Calculated properties

Q: What does DFT-HSE06 give for Zn<sub>4</sub>B<sub>6</sub>O<sub>13</sub> [I-43m, No. 217]?
A: The volume is 9.1 Å3/atom.
Measurements on it find a volume of 9.08 Å³/atom (240 K, diffraction).

Task: estimate the r2SCAN+rVV10 result for NbNi3P3 [Pnma].
Answer: volume 12.9 Å3/atom

Q: What does DFT-r2SCAN give for Ga<sub>5</sub>Ge<sub>2</sub> [C2/m, No. 12]?
A: The volume is 22.9 Å3/atom.

Task: estimate the DFT-r2SCAN result for GeIrO<sub>4</sub> [P2/c, No. 13].
Answer: volume 9.9 Å3/atom

Task: estimate the r2SCAN+rVV10 result for AgAuCF6 [P1].
Answer: volume 14.7 Å3/atom

Q: What does r2SCAN+rVV10 give for Sc2SnSiSe6 [P-1]?
A: The volume is 27.5 Å3/atom.

Q: What does vdW-DF3-opt2 give for MgAl<sub>2</sub>SbAsSe<sub>4</sub> [R-3m, No. 166]?
A: The volume is 25.2 Å3/atom.

Task: estimate the r2SCAN+U result for InAl<sub>2</sub>TiO<sub>6</sub> [Pna2<sub>1</sub>, No. 33].
Answer: volume 10.7 Å3/atom

Q: What does DFT-r2SCAN give for KSnNb<sub>2</sub>N<sub>5</sub> [Pna2<sub>1</sub>, No. 33] (no spin)?
A: The volume is 18.1 Å3/atom.

Task: estimate the r2SCAN+rVV10 result for BiSc<sub>3</sub>O<sub>6</sub> [P2<sub>1</sub>/c, No. 14].
Answer: volume 12.6 Å3/atom

Task: estimate the r2SCAN+rVV10 result for Zr<sub>2</sub>As<sub>2</sub>Te [R-3m, No. 166].
Answer: volume 23.4 Å3/atom

Task: estimate the r2SCAN+U result for Zn<sub>2</sub>Mn<sub>3</sub>O<sub>8</sub> [P4<sub>3</sub>32, No. 212].
Answer: volume 10.5 Å3/atom

Q: What does r2SCAN+rVV10 give for Cu<sub>2</sub>Pd<sub>3</sub>Te<sub>4</sub> [P1, No. 1]?
A: The volume is 22.1 Å3/atom.

Task: estimate the DFT-HSE06 result for Zn<sub>7</sub>Be<sub>5</sub>Si<sub>6</sub>O<sub>24</sub> [P1, No. 1].
Answer: volume 10.8 Å3/atom

Task: estimate the HSE06+D3 result for BTe2O4F3 [Pc].
Answer: volume 14.3 Å3/atom

Q: What does HSEsol give for LiTi(HF<sub>2</sub>)F<sub>4</sub> [C2/c, No. 15]?
A: The volume is 14.9 Å3/atom.

Task: estimate the DFT-r2SCAN result for Sc2Zr [P63/mmc].
Answer: volume 24.4 Å3/atom

Task: estimate the DFT-r2SCAN result for CrRu<sub>3</sub>O<sub>8</sub> [Cmmm, No. 65].
Answer: volume 10.3 Å3/atom

Task: estimate the DFT-r2SCAN result for Co2TiSi [Pnma].
Answer: volume 12.2 Å3/atom

Q: What does r2SCAN+rVV10 give for TaSe<sub>3</sub> [P2<sub>1</sub>/m, No. 11] (no spin)?
A: The volume is 21.9 Å3/atom.

Q: What does r2SCAN+rVV10 give for NiBSb2 [Cmcm]?
A: The volume is 17.8 Å3/atom.

Task: estimate the DFT-r2SCAN result for SrSn<sub>2</sub>Se<sub>5</sub> [P-1, No. 2].
Answer: volume 29.8 Å3/atom

Task: estimate the DFT-r2SCAN result for FeNi<sub>4</sub>GaTe<sub>2</sub> [R3m, No. 160].
Answer: volume 17.4 Å3/atom

Q: What does r2SCAN+rVV10 give for BiScIrO<sub>6</sub> [P2<sub>1</sub>/c, No. 14]?
A: The volume is 12.6 Å3/atom.

Task: estimate the r2SCAN+rVV10 result for Zr<sub>2</sub>S<sub>5</sub> [Cmcm, No. 63].
Answer: volume 24.0 Å3/atom

Q: What does DFT-r2SCAN give for Sr<sub>2</sub>Lu<sub>2</sub>O<sub>5</sub> [P2/c, No. 13]?
A: The volume is 16.1 Å3/atom.

Task: estimate the DFT-r2SCAN result for Y<sub>4</sub>Mn<sub>3</sub>Co<sub>3</sub>Al<sub>2</sub> [P-6m2, No. 187].
Answer: volume 18.2 Å3/atom

Q: What does DFT-r2SCAN give for Ca<sub>3</sub>LaGaSb<sub>4</sub> [Cmcm, No. 63]?
A: The volume is 31.2 Å3/atom.

Q: What does DFT-r2SCAN give for AuGaSiO5 [Pnnm]?
A: The volume is 13.2 Å3/atom.

Q: What does DFT-r2SCAN give for Ba2HfOS3 [Cmcm]?
A: The volume is 24.2 Å3/atom.

Task: estimate the DFT-r2SCAN result for LaScHfO<sub>5</sub> [Pnma, No. 62].
Answer: volume 13.2 Å3/atom

Q: What does DFT-r2SCAN give for Nb<sub>2</sub>Cr<sub>4</sub>C<sub>3</sub> [P4/mmm, No. 123]?
A: The volume is 12.0 Å3/atom.